First-principles data

| formula | symmetry | case | measured | method | cell volume per atom [Å^3/atom] |
|---|---|---|---|---|---|
| Mg3BN3 | P4/mmm | +1.5% biaxial strain in the (001) plane | unstrained Mg3BN3 (P63/mmc): volume = 12.46 Å³/atom (diffraction) | hybrid DFT (HSE06) | 10.9 |